First-principles data

- hexagonal gallium(III) sulfide: DD-r²SCANH calculated direct band gap 3.507 eV [experiment: Ga2S3 (Cc): band gap = 3.2 eV]
- Na$_6$Ga$_2$As$_3$P in Cm, no. 8: r²SCAN E$_f$ -0.56 eV atom⁻¹
- AlFBrI in R3m, no. 160: rVV10 (remark: doubtful) effective mass of electrons 0.16 m0
- IrPd$_2$Zn in I4/mmm, no. 139: GGA-PBEsol mean ρ$_0$ × λ over crystal directions 9.444 10⁻¹⁶ Ω m², ρ$_{0λ}$ within the basal plane 7.919 10⁻¹⁶ Ω m², bulk resistivity × MFP, c direction 15.36 10⁻¹⁶ Ω m², ν$_H$ 0.354, polycrystalline longitudinal sound velocity 4.774 km/s, polycrystalline transverse sound velocity 2.268 km/s
- Sn$_3$Ge$_3$S$_2$Se$_2$Te$_2$ in Cm, no. 8: optB88-vdW E$_f$ -0.42 eV atom⁻¹
- BeTe (beryllium telluride) in P4$_2$/mnm, no. 136, at 4 GPa: vdW-DF2 average volume per atom 23.5 Å³ per atom
- B3 beryllium sulfide: QSGW calculated direct band gap 7.746 eV
- AuAg2 in C2/m, -2.25% biaxial strain in the (001) plane, other dimensions held: CHGNet 0.3.0 (machine-learned potential) elastic strain energy 11.59 meV atom⁻¹, avg. in-plane stress (+ = tension) -5.256 GPa
- PrSeF in P4/nmm, no. 129, on the lattice of PrSF: HSE calculated E$_g$ 1.46 eV
- Mg$_3$Rh$_3$Ge in R$\bar{3}$m, no. 166: GGA-PBEsol bulk modulus B 125 GPa
- Ta$_3$Rh in Pm$\bar{3}$n, no. 223: optB88-vdW E$_f$ -0.31 eV atom⁻¹
- alpha-tantalum hemicarbide: r²SCAN cell length a 3.110 Å, c lattice constant 4.943 Å, crystal density 14.99 g/cm3, average nearest-neighbor distance 2.189 Å [experiment: a = 3.097, c = 4.94 Å, density = 15.1 g/cm³ (298 K)]
- MgZnS$_2$ in R3m, no. 160, -1.5% biaxial strain in the (0001) plane: DSH calculated E$_g$ 4.45 eV
- Y$_2$AlSi$_2$ in Immm, no. 71, +0.5% biaxial strain in the (001) plane: GGA-PBEsol average volume per atom 20.0 Å³ per atom [experiment: unstrained Y2AlSi2 (Immm): volume = 20.17 Å³/atom (diffraction)]
- W$_2$VMoC$_4$ in R3m, no. 160: r²SCAN E$_f$ 0.00 eV atom⁻¹
- In5N2P2As in R3m, +2.4% biaxial strain in the (0001) plane, other dimensions held: r²SCAN average nearest-neighbor distance 2.368 Å, shortest P nearest-neighbour distance 2.518 Å, longest P–neighbour distance in the first coordination sphere 2.572 Å
- zincblende indium phosphide in F$\bar{4}$3m, no. 216, +1% biaxial strain in the (110) plane: Vashishta (force field) average volume per atom 25.6 Å³ per atom [experiment: unstrained InP (F-43m): volume = 25.03 Å³/atom (diffraction)]
- Ti3Co2Ir3 in P-62m, -2.4% uniaxial strain along [0001]: GGA-PBEsol average volume per atom 13.3 Å³ per atom
- Cs$_2$Li$_3$At$_5$ in C2/m, no. 12: HSE average volume per atom 43.0 Å³ per atom
- Si$_4$GeC$_3$ in P$\bar{4}$3m, no. 215: HSE density of states within about 0.2 eV of the Fermi energy 0.057 states/eV per atom
- SrLaAg$_2$Ge$_2$ in P$\bar{3}$m1, no. 164: GGA-PBEsol (remark: doubtful: it relaxed to a cell whose proportions differ from the given one's by over 8%; without LO-TO splitting) highest-frequency Γ mode without LO–TO splitting 183 cm⁻¹
- Zn3Mg2STe4 in R3m: r²SCAN+rVV10 effective mass of electrons 0.18 m0
- NbW$_2$S$_4$Te$_2$ in Cm, no. 8, at 4.5 GPa: r²SCAN+D3(BJ) frequency of the lowest Γ-point optical mode (negative values denote imaginary frequencies) 85.03 cm⁻¹
- ScSeF in P4/nmm, no. 129: HSE calculated E$_g$ 1.41 eV
- LaNiAl in P$\bar{6}$2m, no. 189: vdW-DF-cx (remark: doubtful: it includes the strain energy of another functional's geometry) E$_f$ -0.47 eV atom⁻¹
- GaAl$_4$AsSb$_4$ in R3m, no. 160, +1.5% biaxial strain in the (0001) plane: HISS calculated direct band gap 0.642 eV, elastic strain energy 5.248 meV atom⁻¹, avg. in-plane stress (+ = tension) 2.002 GPa
- Pb$_2$Sn$_2$SSe$_3$ in Pmm2, no. 25, +1.5% uniaxial strain along [010]: PET-OMat-S (machine-learned potential) average volume per atom 28.7 Å³ per atom
- BaSrLa$_4$Mg$_2$O$_{10}$ in I422, no. 97: r²SCAN frequency of the lowest Γ-point optical mode (negative values denote imaginary frequencies) 33.34 cm⁻¹, mean electronic dielectric constant ε$_∞$ 4.160, directionally averaged long-wavelength refractive index 2.039, double refraction (n$_e$ − n$_o$) -0.095
- Mn$_2$Ge in P6$_3$/mmc, no. 194, +1% biaxial strain in the (0001) plane: r²SCAN+rVV10 calculated E$_g$ 0.00 eV
- Al2O3 in P63/mmc: DD-PBE0 calculated direct band gap 7.819 eV [experiment: Al2O3 (α (corundum), R-3c): band gap = 9.0 eV (approximate value)]
- FePd in I41/amd: GGA-PBEsol frequency of the lowest Γ-point optical mode (negative values denote imaginary frequencies) 164.8 cm⁻¹
- LaAgZn$_2$ in R3m, no. 160: GGA-PBEsol frequency of the lowest Γ-point optical mode (negative values denote imaginary frequencies) 56.86 cm⁻¹, basal-plane resistivity due to electron-phonon scattering at room temperature 43.68 μΩ cm, ρ$_{ph}$(300 K) along c 167.0 μΩ cm, e-ph coupling constant 0.983, electronic MFP λ$_e$ (T = 300 K) 3.099 nm